First-principles data

[r2SCAN meta-GGA] Mg7Se5Te2 (R3m), +2% uniaxial strain along [11-20]: a-axis lattice constant = 4.293 angstrom, c-axis length = 73.61 angstrom, density = 3.428 g/cm³, mean distance to the closest neighbouring atom = 2.600 angstrom, shortest Mg–neighbor distance in the first coordination shell = 2.572 angstrom, longest Mg bond length in the first coordination shell = 2.791 angstrom
[Hartree-Fock] MgCdTe2 (No. 115): calculated band gap = 7.93 eV
[r2SCAN meta-GGA] yttrium sesquicarbide (No. 220), -3% [110] uniaxial strain, lateral dimensions fixed: electronic DOS in a window of about ±0.4 eV centered on the Fermi energy = 0.300 states/eV per atom, ΔE vs. the undeformed cell = 7.311 meV atom⁻¹, uniaxial tensile stress (negative in compression) = -6.565 GPa
[DFT (PBEsol)] RbMgBiCl6 (P312), at 3 GPa: median optical excitation energy = 8.085 eV
[HSE06 hybrid DFT] Ca3Ga3Si2SbO14 (No. 150): average volume per atom = 12.4 A^3/atom
[PBEsol+SOC] WC-type tantalum carbide (No. 187): electronic DOS in a window of about ±0.2 eV centered on the Fermi energy = 0.786 states/eV per atom
[MACE-MPA-0 (machine-learned potential)] Al3BiTe2 (No. 139): bulk modulus B = 44 GPa
[optB86b-vdW] PdFe (No. 221) (remark: not the ground state): net spin moment = 1.68 μB/atom [expt.: PdFe (alloy, Fm-3m): saturation moment per atom 1.685 μB (magnetic induction)]
[r2SCAN meta-GGA] Sc5Ge3 (No. 193), biaxially strained by +1.5% in the (0001) plane: ΔE vs. the undeformed cell = 6.704 meV atom⁻¹, ⟨σ∥⟩ (tension positive) = 3.461 GPa
[DFT (PBEsol)] In5PAs4 (No. 44), (100) biaxial strain, ε∥ = +2.25%, ε⊥ = 0: calculated band gap = 0.00 eV
[GFN1-xTB (tight binding)] PtNb2S6 (C2/m), +1.2% biaxial strain in the (001) plane: electronic DOS in a window of about ±0.2 eV centered on the Fermi energy = 0.244 states/eV per atom
[HSE06 hybrid DFT] cubic perovskite AgNiF3 (No. 221): largest on-site spin moment = 1.780 Bohr magnetons
[rigid-ion Morse (force field)] rocksalt strontium oxide, biaxially strained by +2% in the (110) plane: average volume per atom = 17.5 A^3/atom [expt.: unstrained SrO (Fm-3m): volume 17.01 Å³/atom (diffraction)]
[PET-OMat-S (machine-learned potential)] Sc3Au2Hg (No. 123): heat of formation = -0.69 eV per atom
[r2SCAN+D3(BJ)] C3Te8 (No. 2): average volume per atom = 29.5 A^3/atom
[DFT (PBEsol)] Cu3BrI2 (No. 44): polycrystalline transverse sound velocity = 1.614 km s⁻¹, Debye temperature ΘD from the average sound velocity = 185.7 K